AlN in F-43m | B3LYP | calculated smallest direct gap: 5.957 eV [lab value: AlN (F-43m): smallest direct gap 5.93 eV (film, spectroscopic ellipsometry)]
h-BN in P63/mmc, +2% biaxial strain in the (0001) plane, other dimensions held | GW (G0W0@PBE) | calculated smallest direct gap: 4.873 eV [lab value: BN (hexagonal (layered), P63/mmc): smallest direct gap 6.42 eV (film, 300 K, photocurrent excitation spectroscopy)]
luzonite-type InGa₃N₄ | DFT (PBE) | calculated smallest direct gap: 0.854 eV [lab value: In0.25Ga0.75N (alloy, wurtzite, P63mc): band gap 2.71 eV (film, spectroscopic ellipsometry)]
rutile FeF2 in P42/mnm | DFT (PBE) | calculated smallest direct gap: 0.403 eV
scheelite NaReO₄, on the lattice of AgReO4 | r2SCAN meta-GGA | calculated smallest direct gap: 4.092 eV
CdZnTe2 in R3m, -2% biaxial strain in the (0001) plane | GLLB-SC | calculated smallest direct gap: 1.190 eV
Mg₂InVO₆ in Cc | HSEsol | calculated smallest direct gap: 3.574 eV
SnPtS₄ in P2/m, +0.5% biaxial strain in the (100) plane | DFT (PBEsol) | calculated smallest direct gap: 0.940 eV
ReO3-type WO₃, +1% biaxial strain in the (001) plane | PBE0@PBE | calculated smallest direct gap: 3.732 eV [lab value: unstrained WO3 (P21/c): smallest direct gap 3.5 eV (direct optical gap, photoelectrochemical)]
B4 ZnO | PBE+D3 | calculated smallest direct gap: 0.779 eV [lab value: band gap 3.2 eV (wurtzite)]
SnGeSi₂O₈ in P1, -0.75% uniaxial strain along [001] | HSE06@PBE | calculated smallest direct gap: 5.378 eV
RbLiTe₂ in P6₃/mmc, at 1.5 GPa | HSE06 hybrid DFT | calculated smallest direct gap: 0.461 eV
AuGaCl₄ in C2/m | GW (G0W0@PBEsol) | calculated smallest direct gap: 2.901 eV
RuFeS₄ in P2/m | HSE06 hybrid DFT | calculated smallest direct gap: 2.287 eV
Ga₄Br₇ in R3̄m | MS2 | calculated smallest direct gap: 2.365 eV
InTe, freestanding sheet, on the lattice of InSe | DFT (PBE) | calculated smallest direct gap: 1.748 eV
Y₂ScGaN₄ in P2/m | r2SCAN0 | calculated smallest direct gap: 2.577 eV
Ta2O5 in Cmmm, +3% biaxial strain in the (001) plane | HSE06@PBE | calculated smallest direct gap: 4.544 eV [lab value: unstrained Ta2O5 (Amm2): band gap 4.0 eV (powder, diffuse reflectance)]
InGa₃Al₂P₆ in P4̄m2, -3% biaxial strain in the (110) plane | PBE0@PBE | calculated smallest direct gap: 2.483 eV
ScSr₂TaO₆ in Pmm2, +1.5% uniaxial strain along [100] | HSE06 hybrid DFT | calculated smallest direct gap: 2.947 eV
BiSb₃Se₆, freestanding sheet | DFT-LDA (remark: doubtful: the cells may differ in a second way, such as a distortion that only some of them made, so their differences needn't come from the stated change) | calculated smallest direct gap: 1.141 eV
BaZrPb2Se7 in Imma | B3LYP | calculated smallest direct gap: 0.837 eV
TiSiC₂ in P6₃mc, +3% biaxial strain in the (0001) plane | GW (G0W0@PBEsol) | calculated smallest direct gap: 1.843 eV
Mg₂InAl₃O₈ in Cm | PBEsol+D3(BJ) | calculated smallest direct gap: 3.069 eV
HfZrO₄ in P4̄m2, +3% biaxial strain in the (001) plane | DFT (PBE) | calculated smallest direct gap: 3.769 eV
2H-WTe₂ in P6₃/mmc, +1.5% biaxial strain in the (0001) plane, other dimensions held | PBE0@PBE | calculated smallest direct gap: 2.017 eV
In₅P₄Sb in I4̄m2, -1% uniaxial strain along [100] | revPBE+D3(BJ) | calculated smallest direct gap: 0.217 eV
CaF2 in Fm-3m, -3% biaxial strain in the (001) plane, other dimensions held | PBE+D3(BJ) | calculated smallest direct gap: 7.811 eV [lab value: unstrained CaF2 (fluorite, Fm-3m): smallest direct gap 11.7 eV (single crystal, Γ15-Γ1 interband transition, above exciton peak, reflection spectra)]
Mg₆S₃Se₂Te in P3m1 | DFT (PBEsol) | calculated smallest direct gap: 1.264 eV
fluorite CdF₂ in Fm3̄m, +2% biaxial strain in the (111) plane | PBE0@PBE | calculated smallest direct gap: 6.171 eV [lab value: unstrained CdF2 (Fm-3m): smallest direct gap 8.4 eV]
Li₂Zn₂PAs in R3m | HSE06@PBE | calculated smallest direct gap: 1.733 eV
SnWO₅ in Pmn2₁ | PBE0@PBE | calculated smallest direct gap: 3.662 eV